Computed values

Li₂Ga (010) (space group Cmcm), film 18.7 angstroms in thickness by SCAN => work function 3.72 eV
Mn₃AlC (space group Pm3̄m) by revTPSS => density of states within about 0.4 eV of the Fermi level 0.876 states/eV per atom, spin polarisation near the Fermi level -20.27 %, largest spin moment on one atom 2.741 μB; vs measured: ordered moment 1.25 μB (perovskite type, for Mn)
monoclinic hafnium oxide (001) (space group P2₁/c), film 10.6 angstroms in thickness by GGA-PBE => ionization energy 7.14 eV
Sb₂S₃ (antimony trisulfide) (space group Pnma), freestanding sheet, 3-layer stack by PBE+D3(BJ) => calculated smallest direct gap 1.310 eV; vs measured: bulk Sb2S3 (Pnma): smallest direct gap 1.72 eV (single crystal, direct, optical absorption)
RuO2 (space group P42/mnm), neutral O interstitial, 24-atom cell by GGA-PBEsol => largest shift of a host atom 0.679 Å
Ba₂TiSnO₆ (space group Fm3̄m), Sn-site In (In_Sn), substituted fraction x = 1/4 by GGA-PBE => lattice constant a 8.229 Å, mean distance from the doped site to its 6 nearest neighbours 2.179 Å, change in volume per atom 1.163 %
berlinite aluminum phosphate by GGA-PBE => density 2.451 g/cm³, mean distance to the nearest neighbour 1.574 Å, lattice constant a 5.061 Å, lattice constant c 11.17 Å, mean distance from Al to its 4 nearest neighbours 1.753 Å; vs measured: density 2.56 g/cm³ (trigonal, single crystal, 298 K), a = 4.942 Å (berlinite, 298 K, X-ray diffraction)
ordered Ba₀.₅Sr₀.₅TiO₃ (space group R3m) by GGA-PBEsol (remark: doubtful: the cell and its end members may not have kept one structure) => energy of mixing from BaTiO3 and SrTiO3 in the R3m structure 6.455 meV/atom
ordered GaP₀.₅As₀.₂₅Sb₀.₂₅ (112̄0) (space group R3m), film 4.0 angstroms in thickness by r²SCAN => ionization energy 5.48 eV
TiMoS₂Se₂ (space group P3m1), neutral vacancy on the Se sublattice (V_Se) (next to 3 Mo), 24 atoms per supercell by DFT-LDA => density of states within about 0.4 eV of the Fermi level 0.448 states/eV per atom
ordered In₀.₂Ga₀.₈As₀.₈Sb₀.₂ (space group R3m) by r²SCAN => calculated band gap 0.00 eV
NiAl (nickel monoaluminide) (space group R3̄m), neutral vacancy on the Al sublattice (V_Al), 32 atoms per supercell by r²SCAN => density of states within about 0.4 eV of the Fermi level 0.521 states/eV per atom
Pd4Se (space group P-421c) by PET-OMat-S (machine-learned potential) => formation energy -0.15 eV/atom
Zr2N2S (space group P63/mmc), (11-20) surface, 5.4 Å film by DFT-LDA => surface energy 1.78 J/m2
Ge3Si7 (space group Cm), Ga substituting for Si (site 6 of 7), 1 in 21 by GGA-PBE => lattice constant a 6.831 Å, lattice constant b 3.947 Å, lattice constant c 16.17 Å, mean distance from the doped site to its 4 nearest neighbours 2.439 Å, change in volume per atom 0.620 %
cubic niobium-tin by PET-OMAD-S (machine-learned potential) => formation energy -0.22 eV/atom; vs measured: NbSn0.3333 (alloy, Pm-3n): formation enthalpy -21.59 kJ/mol (298 K, Knudsen effusion mass spectrometry at high temperature)